Calculated properties

- orthorhombic NiCuAl (space group Cmcm), +1.2% biaxial strain in the (010) plane: PBEsol density of states within about 0.2 eV of the Fermi level 0.299 states/eV per atom, energy relative to the unstrained cell 2.962 meV/atom, mean in-plane stress, positive in tension 3.269 GPa
- MgPd5P (space group P4/mmm): vdW-DF-cx calculated band gap 0.0 eV
- tetragonal CsKS (space group P4/nmm): PBEsol mean electron effective mass 0.30 m_e
- monoclinic Ca4CdCuO6 (space group C2/m): PBEsol bulk modulus 111 GPa
- tetragonal ordered Mg2.5Cd0.5Pt2Au (space group I4/mmm), at 10 GPa: r2SCAN density of states within about 0.4 eV of the Fermi level 0.221 states/eV per atom
- tetragonal Ti5TaAu2 (space group P-4m2): LDA formation energy -0.4 eV/atom
- CsClF6 (space group R-3), +1.6% biaxial strain in the (0001) plane: r2SCAN static dielectric constant 9
- monoclinic Sr3CoO6 (space group C2/m), on the lattice of Ba3CoO6: optB86b-vdW net magnetic moment 0.3 μB/atom
- hexagonal TiN (space group P-62m): TASK density of states within about 0.2 eV of the Fermi level 0.789 states/eV per atom
- Ca5S4Se (space group I4/mmm): PET-OMAD-S (machine-learned potential) (remark: without LO-TO splitting) highest zone-center phonon frequency 305 cm-1
- tetragonal OsGa3 (space group P42/mnm): PBEsol volume 18 Å³/atom
- orthorhombic WAsO4 (space group Amm2): HSE06 formation energy -1.5 eV/atom
- TiVW2 (space group Cmmm): BEEF-vdW volume 16 Å³/atom
- hexagonal Zr3IrGa5 (space group P-62m): r2SCAN lattice constant a 6.671 Å, lattice constant c 4.045 Å, density 8.675 g/cm³, mean distance to the nearest neighbour 2.626 Å
- TlBiS2 (space group R3m): HSE06 volume 28 Å³/atom; vs measured: TlBiS2 (R-3m): volume 26.59 Å³/atom (295 K, diffraction)
- orthorhombic Hf2TaSi6 (space group C222): HISS calculated band gap 0.0 eV
- orthorhombic ZnInNO (space group Pmc21): SevenNet-l3i5 (machine-learned potential) lowest optical phonon at the zone centre (negative if imaginary) 74.12 cm⁻¹
- cubic K3SeO4H (space group P-43m): PBEsol formation energy -1.2 eV/atom
- perovskite Ti3AlC, +1.5% uniaxial strain along [110]: HSE06 lowest optical phonon at the zone centre (negative if imaginary) 212.5 cm⁻¹
- ScAl2Si (space group I4/mmm): r2SCAN lowest optical phonon at the zone centre (negative if imaginary) 82.73 cm⁻¹, resistivity from phonons at 300 K (in the basal plane) 10.70 μΩ cm, resistivity from phonons at 300 K (along c) 11.46 μΩ cm, electron-phonon coupling constant λ 0.336, electrons' mean free path at 300 K 14.10 nm
- CrB-type VB, +2.4% biaxial strain in the (100) plane, other dimensions held: HSE06 density of states within about 0.2 eV of the Fermi level 0.228 states/eV per atom, mean Fermi velocity 4.760 10⁵ m/s, energy relative to the unstrained cell 23.45 meV/atom, mean in-plane stress, positive in tension 16.86 GPa
- tetragonal ordered TiPtGe0.25Si0.75 (space group I-42m): PBEsol elastic constant C13 144.5 GPa, elastic constant C33 240.1 GPa, elastic constant C44 93.36 GPa, Poisson's ratio (Hill average) 0.322, longitudinal speed of sound in a polycrystal 5.398 km/s, transverse speed of sound in a polycrystal 2.767 km/s
- tetragonal Ti3Mo2Co (space group P4/mmm): PBEsol density of states within about 0.2 eV of the Fermi level 1.082 states/eV per atom, spin polarisation near the Fermi level -1.07 %, shear modulus (Hill average) 38.77 GPa, Young's modulus (Hill average) 108.7 GPa, elastic constant C11 242.5 GPa, elastic constant C12 185.9 GPa
- cubic MgHf3N (space group Pm-3m): HSE06 calculated band gap 0.0 eV
- rhombohedral Ca2AlTaO6 (space group R-3): r2SCAN mean electron effective mass 1.32 m_e
- GaAl2As3 (space group Pmn21): B1WC calculated band gap 2.1 eV
- tetragonal ZnAl2SnN4 (space group I-4): rMGGAC calculated band gap 2.4 eV
- cubic MgTiCuPt (space group F-43m): HISS calculated band gap 0.0 eV
- orthorhombic BaSnF6 (space group Cmme): LDA (remark: doubtful: it includes the strain energy of another functional's geometry) formation energy -3.3 eV/atom
- tetragonal MgSc2SnN4 (space group I-42m): r2SCAN+D3(BJ) static dielectric constant 10
- rhombohedral Cd2HfSnO6 (space group R3): PBEsol volume 13 Å³/atom
- monoclinic B5P2AsSb2 (space group C2): PBEsol hole mass (harmonic mean over directions) 0.275 m_e, shear modulus (Hill average) 120.0 GPa, Young's modulus (Hill average) 277.6 GPa, Poisson's ratio (Hill average) 0.157, Vickers hardness (empirical estimate) 18.11 GPa, longitudinal speed of sound in a polycrystal 7.611 km/s